We ran DFT-PBE on Ba2BiTaO6 (space group R-3) and found that its ΔHf is -2.5 eV/atom.
We ran PET-OMAD-S (machine-learned potential) on C6 Nb1 Ta5 (space group P-3m1, No. 164) and found that its volume per atom is 11 Å³/atom.
When gamma-P3N5 (space group Imm2) (+1.2% biaxial strain in the (001) plane) is calculated with DFT-PBEsol (remark: without LO-TO splitting), the highest-frequency Γ mode without LO–TO splitting is 1154 cm⁻¹.
When Cu2 Ga1 In1 O4 (space group P-6m2, No. 187) is calculated with SevenNet-l3i5+D3(BJ) (machine-learned potential), the bulk modulus is 149 GPa.
In experiments on Pb1 Se1 (Fm-3m), the formation enthalpy is -24.6 kcal/mol (298 K). When Pb1 Se1 (space group Cmcm, No. 63) is calculated with DFT-r2SCAN (remark: doubtful: it includes the strain energy of another functional's geometry), the ΔHf is -0.6 eV/atom.
When Fe1 Ni1 O6 Sc2 (space group R3, No. 146) is calculated with DFT-PBE, the near-Fermi-level density of states (DOS, window half-width ≈ 0.2 eV) is 0.408 states/eV per atom, the spin polarization around the Fermi energy is 98.85 % and the largest on-site spin moment is 2.978 Bohr magnetons.
Measurements on PtSi (Pnma) find a volume of 14.79 Å³/atom (diffraction). When PtSi (space group P213) is calculated with DFT-PBEsol, the volume per atom is 15 Å³/atom.
When C1 Na2 Ni2 S1 (space group P4mm, No. 99) is calculated with DFT-PBEsol, the lattice parameter along the a axis is 3.553 Å, the cell parameter along the c axis is 8.122 Å, the crystal density is 3.359 g/cm3, the mean nearest-neighbor separation is 2.288 Å, the shortest S–neighbor distance in the first coordination shell is 2.328 Å and the longest S–X distance (X = first-shell neighbor) is 2.328 Å.